DFT results

| compound | symmetry | system | experiment | theory | calculated band gap [eV] |
|---|---|---|---|---|---|
| Ga2 S1 Te1 | P6$_{3}$mc, no. 186 | at 1 GPa | - | HSE06+D3 | 1.40 |
| Cd4 Te5 Zn1 | R3m, no. 160 | - | Cd4 Te5 Zn1 (alloy, F-43m): band gap = 1.57 eV (300 K, optical transmission cut-on) | PBEsol+D3(BJ) | 0.73 |
| Cl2 Zn1 | I$\bar{4}$2d, no. 122 | - | - | hybrid DFT (HSE06) | 5.47 |
| Ba4Pt2ZnCuSb4 | Imm2 | -1% uniaxial strain along [001] | - | hybrid DFT (HSE06) | 0.00 |
| Ni1 Si1 Zn1 | Imma, no. 74 | - | - | hybrid DFT (HSE06) | 0.00 |
| Ca2 Ge1 Sn1 Te4 | P2/m, no. 10 | - | - | GW (G0W0 from HSE06) | 1.76 |
| Ag2 Cd1 S2 Se2 Sn1 | Fmm2, no. 42 | - | - | DFT (r2SCAN) | 0.33 |
| Ca2 H1 N1 | P$\bar{3}$m1, no. 164 | - | - | HISS+SOC | 2.96 |
| Rb1 S2 Y1 | R3m, no. 160 | - | Rb1 S2 Y1 (R-3m): band gap = 4.04 eV (doped, band edge in photoluminescence excitation) | WC | 2.26 |
| O4 Pb1 Si1 | Cmmm, no. 65 | cell parameters taken from SnSiO$_{4}$ | - | HISS | 3.84 |
| Ag2 Bi1 Br3 Cl3 Na1 | P1, no. 1 | - | - | TM | 2.56 |
| Hg1 Mg3 S3 Te1 | R3m, no. 160 | - | - | HISS | 1.24 |
| La4Ti3O12 | R-3 | +0.75% biaxial strain in the (0001) plane | unstrained La4Ti3O12 (R-3): band gap = 3.95 eV (powder, diffuse reflectance onset) | DD-RSH-CAM | 5.58 |
| wolframite-type ScTaO$_{4}$ | - | ε_[100] = -2%, uniaxial | - | hybrid DFT (HSE06) | 5.72 |
| Fr1 O2 Y1 | P6$_{3}$/mmc, no. 194 | - | - | HSE03+SOC | 3.68 |
| Au1 In2 Pd1 | P$\bar{3}$m1, no. 164 | (0001) biaxial strain, ε = +1.5% | - | DFT (r2SCAN) | 0.00 |